## ZnMgAsO4F (C2/c)
HSE results
E_form: -2.0 eV atom⁻¹

## C₇H₄BrNSe (P2₁)
LDA results
electron effective mass m*: 2.36 mₑ

## WMo₂SnSe₈ (P3m1)
LDA results
remark: doubtful: it includes the strain energy of another functional's geometry
E_form: -0.4 eV atom⁻¹

## InGa₂Se₄ (Pm)
r²SCAN+D3(BJ) results
E_form: -0.6 eV atom⁻¹

## full-Heusler MnCo₂Si
LDA results
volume: 10 Å³/atom
experiment: volume = 11.09 Å³/atom (diffraction)

## CuAg₃Si₂Se₆ (P1), at a pressure of 2 GPa
MS-PBEl results
theoretical lowest direct bandgap: 0.435 eV

## CoIr₃ (Pm3̄m), +1.2% equibiaxial strain in (001)
vdW-DF-C09 results
theoretical band gap: 0.0 eV

## Rb2TaBr6 (Fm-3m)
PET-MAD-S 1.6 (machine-learned potential) results
E_form: -1.6 eV atom⁻¹

## Pd₂CoIn (P4/mmm)
GGA-PBEsol results
lowest optical-branch frequency at the BZ center (negative for an imaginary mode): 120.2 1/cm

## KCdPS₄ (I4̄)
evGW0@r²SCAN results
theoretical lowest direct bandgap: 5.179 eV

## HfAu₄Cd (C2/m)
r²SCAN results
θD from the mean sound velocity: 194.3 K

## ordered Mg₀.₄Cd₀.₂Zn₀.₄O (I4̄m2)
LMBJ results
theoretical lowest direct bandgap: 2.764 eV

## Ti₃VAl₂N₂ (P3m1)
rSCAN results
theoretical band gap: 0.0 eV

## ordered Sn₀.₂₅Ge₀.₇₅S (Pmmm)
r²SCAN results
maximum first-shell Sn–neighbour separation r_max: 2.828 Å

## W₃TaS₆Te₂ (Imm2)
rVV10 results
volume: 21 Å³/atom

## V₂Os (P3̄m1)
SevenNet-l3i5 (machine-learned potential) results
remark: without LO-TO splitting
top zone-centre optical mode: 225 1/cm

## C₁₀H₁₀FeN₄O₁₀ (P1̄)
r²SCAN+rVV10 results
theoretical band gap: 0.6 eV

## purple plague (AuAl2) (Fm-3m), -1% uniaxial strain along [110]
EAM (force field) results
volume: 20 Å³/atom
experiment: unstrained AuAl2 (Fm-3m): volume = 18.00 Å³/atom (diffraction)

## C₄H₁₀F₄SiS₂ (P2₁/c), lattice parameters set to C₄H₁₀F₄GeS₂ values
SCAN0 results
theoretical band gap: 7.7 eV

## MnTiCl₆ (R3̄)
GGA-PBEsol results
volume: 22 Å³/atom

## LiSn₂Cl₅ (P1)
GGA-PBEsol results
maximum first-shell Cl–neighbour separation r_max: 3.075 Å

## C₁₆H₈N₂ (P1̄), at a pressure of 3 GPa
PET-OMat-S+D3(BJ) (machine-learned potential) results
volume: 9 Å³/atom
experiment: C16H8N2 (P-1) at ambient pressure: volume = 10.38 Å³/atom (103 K, diffraction)

## ZnS (zinc(II) sulfide) (P3m1), -2.4% equibiaxial strain in (112̄0)
PET-OMAD-S (machine-learned potential) results
total energy per atom referenced to zero strain: 9.452 meV/atom
mean in-plane stress σ∥ (positive = tensile): -3.284 GPa

## CsOsF₆ (cesium hexafluoroosmate(V)) (R3̄m), [11̄00] axis strained uniaxially by -0.5%
TPSS results
maximum spin magnetic moment on a single atom: 1.408 μ_B